Crystal; Symmetry; Case; Theory; Remark; Result; experimental value
RbCu2VS4; Ama2, orthorhombic; phosphorus atom occupying a sulfur lattice site (P(S)) (next to 2 Cu and 1 V), 1 in 16; r2SCAN+D3(BJ); -; "calculated widest gap near the Fermi level 0.826 eV; calculated gap between filled and empty levels 0.160 eV"; undoped RbCu2VS4 (Ama2): band gap = 1.45 eV (optical measurement)
TiRuRhAl; F-43m; Zn substituting for Al, 1 in 8; r2SCAN+SOC; -; density of states within about 0.4 eV of the Fermi level 0.229 states/eV per atom; -
Fe4CoPdNi2 (100) surface; I4mm, tetragonal; 9.0 Å film; DFT (LDA); -; "density of states within about 0.2 eV of the Fermi level 0.978 states/eV per atom; spin polarisation near the Fermi level -56.57 %; largest spin moment on one atom 2.995 μB"; -
AgInSe2; R-3m, rhombohedral; -; hybrid DFT (HSE06); doubtful: it includes the strain energy of another functional's geometry; formation energy -0.44 eV/atom; AgInSe2 (I-42d): formation enthalpy = -241.8 kJ/mol
KICl2; C2/c, monoclinic; neutral vacant iodine site (Va(I)), 32-atom cell, from the pure elements; MACE-MPA-0+D3(BJ) (machine-learned potential); -; formation energy 1.17 eV; -
BSe; R3m, rhombohedral; isolated sheet, 4 layers; rVV10; -; cleavage energy 0.40 J/m2; -
Zr2AuZn (110) surface; P4/mmm, tetragonal; 8.7 Å film; hybrid DFT (HSE06); -; calculated band gap 0.00 eV; -
Ag3Zn3Al2 (010) surface; C2/m, monoclinic; 6.9 Å film; DFT (r2SCAN); -; work function 4.55 eV; -
Ca2AuO2Br; R-3m, rhombohedral; neutral gold antisite on the bromine site (Au(Br)), 24-atom cell, from the pure elements; DFT (r2SCAN); -; formation energy 3.49 eV; -
Ta3Nb2CrC6; P3m1; Mn substituting for Cr, 1 in 4; DFT (r2SCAN); -; "lattice constant a 3.149 Å; lattice constant c 15.15 Å; mean distance from the doped site to its 6 nearest neighbours 2.144 Å; change in volume per atom -0.107 %"; -
Sc2PtNiZn4; Amm2; -; DFT (LDA); doubtful: it includes the strain energy of another functional's geometry; formation energy -0.53 eV/atom; -
TiSnPtS6; R3, rhombohedral; -; r2SCAN+rVV10; doubtful: it includes the strain energy of another functional's geometry; formation energy -0.83 eV/atom; -
TaSn3S2Se6; P3m1; neutral S vacancy (next to 3 Ta), 36-atom cell; HISS; -; density of states within about 0.4 eV of the Fermi level 0.141 states/eV per atom; -
Ti2CoGa3 (10-10) surface; P63/mmc, hexagonal; 13.0 Å film; DFT (LDA); -; magnetic moment 0.13 μB/atom; -
Cu2HgSiS4; Pmn21, orthorhombic; manganese atom occupying a mercury lattice site (Mn(Hg)), 1 in 4; hybrid DFT (HSE06); -; "calculated widest gap near the Fermi level 1.845 eV; calculated gap between filled and empty levels 1.845 eV; net spin moment of the cell 5 μB; largest spin moment on one atom 4.484 μB"; -
CaRh2GaSi (100) surface; P4/nmm, tetragonal; 4.1 Å film; HISS; -; density of states within about 0.2 eV of the Fermi level 0.477 states/eV per atom; -
KNaNb2O6; Pm; N substituting for O (site 1 of 6), 1 in 24; DFT (PBEsol); -; calculated gap between filled and empty levels 0.239 eV; -
La2H5; I41/amd, tetragonal; neutral hydrogen self-interstitial (H(i)), 28-atom cell, H-rich; mBEEF; doubtful: it includes the strain energy of another functional's geometry; formation energy -0.29 eV; -
Ti4CuZn (110) surface; P4/mmm, tetragonal; 10.3 Å film; DFT (PBEsol); -; surface energy 2.13 J/m2; -
orthorhombic perovskite CaTiO3; -; cobalt atom occupying a calcium lattice site (Co(Ca)), 1 in 8; DFT (PBEsol); -; "lattice constant a 5.460 Å; lattice constant b 7.585 Å; lattice constant c 5.319 Å; mean distance from the doped site to its 8 nearest neighbours 2.368 Å; change in volume per atom 0.002 %"; -
Rb4SSe (101) surface; P4/mmm, tetragonal; 18.0 Å film; r2SCAN+D3(BJ); -; electron affinity 0.82 eV; -
MgSn4ZnO6; Cm; -; DFT (LDA); doubtful: it includes the strain energy of another functional's geometry; formation energy -1.70 eV/atom; -
BaNb2O6 (100) surface; Pbam, orthorhombic; 6.1 Å film; hybrid DFT (HSE06); -; ionization potential 6.63 eV; -
Pd5Se; P-1, triclinic; -; DFT (r2SCAN); -; calculated band gap 0.00 eV; -
NpAsTe; P4/nmm, tetragonal; -; MACE-MPA-0 (machine-learned potential); -; volume 25.2 Å³/atom; -
NbW2Mo (110) surface; F-43m, cubic; 9.0 Å film; hybrid DFT (HSE06); -; calculated band gap 0.00 eV; -
Pt5Cu3; R-3m, rhombohedral; -; SevenNet-0 (machine-learned potential); -; formation energy -0.14 eV/atom; -
Y3PSe2 (10-10) surface; P-3m1, trigonal; 13.8 Å film; rev-vdW-DF2; -; density of states within about 0.2 eV of the Fermi level 0.441 states/eV per atom; -
Ir2P3N; P21, monoclinic; -; DFT (r2SCAN); -; volume 13.9 Å³/atom; -
Os2B3; P63/mmc, hexagonal; molybdenum atom occupying an osmium lattice site (Mo(Os)), 1 in 16; PET-MAD-S 1.6 (machine-learned potential); -; substitution energy -0.44 eV; -
InAlSe2; R3m; -; PET-OMat-S (machine-learned potential); -; bulk modulus 46 GPa; -
AlB2-type TaB2; P6/mmm; (10-11) surface, 4.1 Å film; DFT (r2SCAN); -; density of states within about 0.2 eV of the Fermi level 0.227 states/eV per atom; -